First-principles data

- LiZn$_{8}$InSe$_{7}$S$_{3}$ [P2/m], (001)-oriented surface: HSE06, as a correction to r2SCAN+rVV10 HSE06 ionization potential 6.89 eV, HSE06 electron affinity 4.47 eV
- CaRu$_{2}$O$_{6}$ [P$\bar{3}$1m], (0001)-oriented surface: HSE06, as a correction to r2SCAN+rVV10 (remark: about 0.4 eV less on a face of like energy) HSE06 ionization potential 7.70 eV, HSE06 electron affinity of the most stable surface 5.35 eV
- NbO(AsO$_{4}$) [P4/n], (001)-oriented surface: HSE06, as a correction to r2SCAN+rVV10 HSE06 ionization potential 10.44 eV
- Pb$_{2}$SnO$_{4}$ [Pbam], (001)-oriented surface, atoms: as cut, against: water: HSE06, as a correction to r2SCAN+rVV10 HSE06 ionization potential 5.73 eV, HSE06 electron affinity 2.59 eV
- Rb$_{2}$UO$_{2}$Cl$_{4}$·2H$_{2}$O [P$\bar{1}$], (010)-oriented surface: HSE06, as a correction to r2SCAN+rVV10 HSE06 ionization potential 8.09 eV
- monoclinic double perovskite La$_{2}$MgHfO$_{6}$, (010)-oriented surface, against: GaAs: HSE06, as a correction to r2SCAN (remark: about 1.1 eV less on a face of like energy) HSE06 ionization potential 6.99 eV, HSE06 electron affinity 0.81 eV
- Cd(OH)F [Pnma], (010)-oriented surface, atoms: as cut, against: Si: HSE06, as a correction to r2SCAN+rVV10 HSE06 ionization potential 7.79 eV, HSE06 electron affinity 4.04 eV
- Nb$_{2}$Mo$_{3}$O$_{14}$ [Imm2], (010)-oriented surface: HSE06, as a correction to r2SCAN+rVV10 (remark: the crystal distorts in a learned potential) HSE06 ionization potential 9.48 eV, HSE06 electron affinity of the most stable surface 6.95 eV
- Ni$_{4}$Re$_{2}$O$_{11}$ [P321], (0001)-oriented surface: HSE06, as a correction to r2SCAN+U+rVV10 HSE06 ionization potential 7.31 eV, HSE06 electron affinity of the most stable surface 4.68 eV
- GeSi$_{17}$C$_{18}$ [Pm], (010)-oriented surface: HSE06, as a correction to r2SCAN+rVV10 HSE06 ionization potential 6.24 eV, HSE06 electron affinity 3.15 eV
- Ga$_{2}$AlS$_{4}$ [R$\bar{3}$m], (0001)-oriented surface: HSE06, as a correction to r2SCAN+rVV10 HSE06 ionization potential 8.00 eV, HSE06 electron affinity 5.55 eV
- orthorhombic GeS [Pnma], (100)-oriented surface: HSE06, as a correction to r2SCAN+rVV10 HSE06 ionization potential 5.19 eV, HSE06 electron affinity of the most stable surface 3.41 eV [measured: GeS (Pnma): electron affinity 4.11 eV (photoemission ionisation energy minus band gap); GeS (orthorhombic layered, Pnma): ionisation energy 5.74 eV (XPS)]
- TiSb(PO$_{4}$)$_{3}$ [R$\bar{3}$], (0001)-oriented surface: HSE06, as a correction to r2SCAN+U+rVV10 (remark: about 1.1 eV more on a face of like energy) HSE06 ionization potential 9.39 eV, HSE06 electron affinity of the most stable surface 4.47 eV
- Cs3LiAg2TeS2 [Cmcm], (130) surface: HSE06, as a correction to r2SCAN+rVV10 HSE06 ionization potential 3.20 eV, HSE06 electron affinity of the most stable surface 1.28 eV
- GaGeAsO$_{6}$ [P4$_{2}$nm], (100)-oriented surface: HSE06, as a correction to r2SCAN HSE06 ionization potential 9.51 eV, HSE06 electron affinity 6.31 eV
- W7S30 [P1], (001) surface, against: water: HSE06, as a correction to r2SCAN+rVV10 HSE06 ionization potential 6.01 eV, HSE06 electron affinity 3.46 eV
- Cu(BF$_{4}$)F$_{2}$ [P2$_{1}$/c], (100)-oriented surface: HSE06, as a correction to r2SCAN+rVV10 HSE06 ionization potential 12.40 eV, HSE06 electron affinity of the most stable surface 9.83 eV
- wurtzite MgTe [P6$_{3}$mc], (10$\bar{1}$0)-oriented surface: HSE06, as a correction to r2SCAN HSE06 ionization potential 6.43 eV, HSE06 electron affinity 3.12 eV
- MgAl$_{2}$SiP$_{4}$ [Pmn2$_{1}$], (010)-oriented surface, against: water: HSE06, as a correction to r2SCAN+rVV10 (remark: about 0.3 eV less on a face of like energy) HSE06 ionization potential 5.99 eV, HSE06 electron affinity 3.56 eV
- BaPb$_{2}$O$_{3}$ [P$\bar{3}$], (0001)-oriented surface, against: GaAs: HSE06, as a correction to r2SCAN+rVV10 HSE06 ionization potential 4.84 eV, HSE06 electron affinity 1.88 eV
- CaFe2O4-type MgAl$_{2}$O$_{4}$, (001)-oriented surface, against: GaN: HSE06, as a correction to r2SCAN HSE06 ionization potential 8.42 eV, HSE06 electron affinity 1.24 eV
- Mg$_{4}$CdTe$_{5}$ [I$\bar{4}$], (210)-oriented surface, against: water: HSE06, as a correction to r2SCAN+rVV10 HSE06 ionization potential 6.27 eV, HSE06 electron affinity 3.32 eV
- V$_{2}$W$_{2}$O$_{11}$ [P$\bar{1}$], (10$\bar{1}$)-oriented surface: HSE06, as a correction to r2SCAN+rVV10 (remark: a learned potential puts a cut that couldn't be used 0.18 J/m² lower) HSE06 ionization potential 8.97 eV, HSE06 electron affinity 6.57 eV
- Cs$_{2}$LiAlAsP [P$\bar{1}$], (100)-oriented surface: HSE06, as a correction to r2SCAN+rVV10 HSE06 ionization potential 3.40 eV, HSE06 electron affinity of the most stable surface 1.14 eV